At the PBEsol level, orthorhombic CuO3Sr2 in #71 shows a volume of 14 Å³ per atom. As measured, it has a volume of 14.54 Å³/atom (diffraction).

According to MACE-MPA-0 (machine-learned potential), In4As2NP in Cm (+3% uniaxial strain along [001]) has a volume of 25 Å³ per atom.

At the r2SCAN level, tetragonal Co2GeLaSi in #107 shows a volume of 17 Å³ per atom.

According to BEEF-vdW, cubic AlPtV in #216 has a volume of 17 Å³ per atom.

At the r2SCAN level, orthorhombic ordered Zn0.5Cd0.5Te in #31 shows a volume of 32 Å³ per atom.

At the r²SCAN+D3(BJ) level, monoclinic ordered Hf0.25Ti0.75O2 in #10 shows a volume of 11 Å³ per atom.

At the PBEsol level, hexagonal GaTa2 in #194 shows a volume of 16 Å³ per atom.

According to r²SCAN-L, rhombohedral ordered Ba0.5Sr0.5F in #166 (-1.5% biaxial strain in the (0001) plane) has a volume of 28 Å³ per atom.

At the MACE-MPA-0 (machine-learned potential) level, cubic SiTe2 in #227 shows a volume of 27 Å³ per atom.

According to HSE06, tetragonal Cu2HgS4Sn in #121 (-1.5% biaxial strain in the (001) plane) has a volume of 21 Å³ per atom.

At the PBEsol level, cubic InRh2Zn in #225 shows a volume of 15 Å³ per atom.

According to PET-OMat-S (machine-learned potential), tetragonal BaGe2Mg2 in #139 has a volume of 25 Å³ per atom. As measured, BaGe2Mg2 (I4/mmm) has a volume of 24.71 Å³/atom (diffraction).

According to r²SCAN+SOC, SrAu in R-3m has a volume of 36 Å³ per atom. Experimentally, SrAu (P21/m) has a volume of 29.10 Å³/atom (diffraction).

According to r2SCAN, cubic AuInTi in #216 (+3% biaxial strain in the (001) plane) has a volume of 21 Å³ per atom.

At the HSE06 level, tetragonal GaMgRu in #107 shows a volume of 15 Å³ per atom.

At the HSE06+D3(BJ) level, orthorhombic STa3Te in #63 shows a volume of 19 Å³ per atom.